Calculated properties

1. ordered Hg0.5Zn0.5Se [P3m1], neutral mercury self-interstitial (Hg_{i}), supercell of 48 atoms: SCAN0 calculated widest band gap in the vicinity of the Fermi level 1.331 eV, calculated E_LUMO − E_HOMO 1.331 eV
2. RuAl2 [Fddd], lithium on the aluminum site (Li_{Al}), 1 out of 16: HSE06 calculated widest band gap in the vicinity of the Fermi level 0.286 eV, calculated E_LUMO − E_HOMO 0.000 eV; vs lab value: undoped RuAl2 (Fddd): band gap = 0.3 eV (polycrystal, 95% dense, Arrhenius fit of resistivity above 500 K)